First-principles data

Q: What does PBEsol give for RhNiHg2 [P4/mmm]?
A: The lowest optical phonon at the zone centre (negative if imaginary) is 44.05 cm⁻¹.

Experiment gives SiC (phase not stated) a Debye temperature of 1200 K (298 K).
Task: estimate the PET-OMAD-S (machine-learned potential) result for wurtzite silicon carbide (initial structure: wurtzite).
Answer: elastic Debye temperature 1143 K

Task: estimate the PBEsol result for BiSbIn2O6 [Pmn2_1].
Answer: shear modulus (Hill average) 54.42 GPa, Young's modulus (Hill average) 143.4 GPa, highest zone-centre vibration of the computed cell 553.5 cm⁻¹, energy of mixing from BiInO3 and SbInO3 in the Pnma structure 6.267 meV/atom, Poisson's ratio (Hill average) 0.318 and longitudinal speed of sound in a polycrystal 5.021 km/s

Q: What does MS-PBEl give for BaCu4As2 [Cmmm] (+2.4% biaxial strain in the (100) plane)?
A: The density of states within about 0.2 eV of the Fermi level is 0.354 states/eV per atom.

Q: What does r²SCAN+rVV10 give for AlGeTe3 [P-31m]?
A: The density is 5.367 g/cm³, the mean distance to the nearest neighbour is 2.591 Å, the lattice constant a is 6.935 Å, the lattice constant c is 7.167 Å and the mean distance from the Ge site to its 4 nearest neighbours is 2.529 Å.

Task: estimate the rev-vdW-DF2 result for Fe5Pt [Cmmm].
Answer: net magnetic moment 2.30 μB/atom

Q: What does BEEF-vdW give for IrNi5 [Cmmm]?
A: The computed band gap is 0.00 eV.

Q: What does PBEsol give for RbKZn2Sb2 [P-3m1]?
A: The elastic Debye temperature is 218.5 K.

Q: What does LAK give for NbCu3 [I4/mmm]?
A: The density of states within about 0.2 eV of the Fermi level is 0.361 states/eV per atom and the mean Fermi velocity is 4.159 10⁵ m/s.

Task: estimate the HSE06 result for Ni2VSi3 [P-4m2].
Answer: computed band gap 0.00 eV

Q: What does r²SCAN+SOC give for Zn2InAl2 [I4/mmm]?
A: The density of states within about 0.2 eV of the Fermi level is 0.241 states/eV per atom.

Q: What does PET-OMat-S (machine-learned potential) give for BaFeRhP2 [I-4m2]?
A: The shear modulus (Hill average) is 47.30 GPa, the Young's modulus (Hill average) is 118.1 GPa, the elastic constant C11 is 173.8 GPa, the elastic constant C12 is 58.69 GPa, the elastic constant C13 is 41.92 GPa and the elastic constant C33 is 101.0 GPa.

Experiment gives Zn3V2O8 (Cmce) a band gap of 2.96 eV (powder, UV-vis absorption edge with integrating sphere).
Q: What does DD-r²SCANH give for zinc orthovanadate [Cmce]?
A: The computed band gap is 5.15 eV.

Task: estimate the r2SCAN result for Ba2LuAsO6 [Fm-3m].
Answer: lowest optical phonon at the zone centre (negative if imaginary) 127.5 cm⁻¹, mean electronic relative permittivity 4.209, long-wavelength refractive index (mean over directions) 2.052 and birefringence (extraordinary less ordinary index) 0.000

Q: What does PBEsol give for ScZrTi2As2 [I4mm] (remark: without LO-TO splitting)?
A: The highest zone-center phonon frequency is 338 cm-1.

Task: estimate the HSE06 result for K2RbScI6 [R3].
Answer: computed band gap 3.90 eV

Task: estimate the PBEsol result for Zn2ZrO4 [Imma].
Answer: volume 11.7 Å³/atom

Q: What does SevenNet-l3i5 (machine-learned potential) give for Sn7Si5C2 [R3m] (remark: doubtful: it relaxed to a cell whose proportions differ from the given one's by over 8%)?
A: The volume is 21.3 Å³/atom.

Q: What does HSE06 give for AgPt2Zn [I-4m2]?
A: The formation energy is -0.25 eV/atom.

Q: What does HSE06 give for Li2SrI4 [C2/m]?
A: The density is 3.604 g/cm³, the mean distance to the nearest neighbour is 2.829 Å, the lattice constant a is 15.22 Å, the lattice constant b is 4.806 Å, the lattice constant c is 7.855 Å and the β of the conventional cell is 102.5 °.

Task: estimate the PET-OMAD-S (machine-learned potential) result for LaScCu2Ga2 [P-3m1] (at 3 GPa) (remark: without LO-TO splitting).
Answer: highest zone-center phonon frequency 227 cm-1

Task: estimate the PBEsol result for Ge5SnN8 [R-3m].
Answer: lowest optical phonon at the zone centre (negative if imaginary) 121.2 cm⁻¹, mean electronic relative permittivity 7.254, mean lattice thermal conductivity at 300 K 31.50 W/(m K), lattice thermal conductivity across the c axis at 300 K 30.80 W/(m K), mean lattice thermal conductivity at 300 K with a single isotope of each element 33.18 W/(m K) and long-wavelength refractive index (mean over directions) 2.693

In experiments on unstrained Hf3N4 (I-43d), the band gap is 2.05 eV (soft X-ray absorption and emission spectroscopy).
Task: estimate the HSE12s result for hafnium(IV) nitride [C2/m] (-0.75% biaxial strain parallel to (001)).
Answer: computed smallest direct gap 1.973 eV

Q: What does LDA give for AuAsO4 [C2/c]?
A: The formation energy is -0.90 eV/atom.

Task: estimate the PET-OMat-S (machine-learned potential) result for Ti2WCu [P4/mmm].
Answer: volume 15.4 Å³/atom

Task: estimate the MACE-MPA-0 (machine-learned potential) result for ScPt2Zn [I4/mmm] (uniaxial strain ∥ [100]: -2.25%) (remark: without LO-TO splitting).
Answer: highest zone-center phonon frequency 253 cm-1

Q: What does HSE06 give for LiScSn2O6 [R3] (uniaxial strain ∥ [0001]: -2.4%)?
A: The mean transverse strain is 0.608 %.

Q: What does PBEsol give for MoPt3 [P6_3/mmc]?
A: The formation energy is -0.26 eV/atom.

Q: What does vdW-DF3-opt1 give for LaTlS2 [R-3m]?
A: The hole mass (harmonic mean over directions) is 0.394 m_e.

Task: estimate the r²SCAN+D4 result for Ba4SeTe3 [Pmmm].
Answer: volume 41.8 Å³/atom

Task: estimate the PBEsol result for FrNaSe [P4/nmm].
Answer: mean electronic relative permittivity 4.613, long-wavelength refractive index (mean over directions) 2.148 and birefringence (extraordinary less ordinary index) -0.008

Q: What does PBEsol give for Ti6TaMoGe4 [C2/m]?
A: The density of states within about 0.4 eV of the Fermi level is 0.715 states/eV per atom.